First-principles data

1. Ba₂B₁₀O₁₇ in No. 2, based on the r2SCAN crystal structure: r2SCAN0 calculated energy gap 8.71 eV
2. Cr₇C₃ (heptachromium tricarbide) in No. 62: B3LYP calculated energy gap 0.47 eV; vs measured: Cr7C3 (phase not stated): band gap 0 eV (metallic, no gap)
3. OsO₄ (osmium(VIII) oxide) in No. 15: HSE06, corrected for spin-orbit coupling calculated energy gap 5.14 eV
4. Tl₂CdSnSe₄ in No. 121: HSEsol calculated energy gap 0.96 eV; vs measured: band gap 1.39 eV (optical)
5. orthorhombic germanium monosulfide, using the r2SCAN-rVV10 relaxed structure: QSGW calculated energy gap 2.05 eV; vs measured: band gap 1.7 eV (approximate value)
6. aragonite-type barium carbonate: rev-vdW-DF2 calculated energy gap 4.35 eV
7. rutile titania: r2SCAN0 calculated energy gap 4.50 eV; vs measured: band gap 3.0 eV (rutile, bulk)
8. orthorhombic silicon diselenide, using the r2SCAN-rVV10 relaxed structure: B3LYP (remark: it relaxed far from the starting structure) calculated energy gap 2.98 eV; vs measured: SiSe2 (phase not stated): band gap 2.4 eV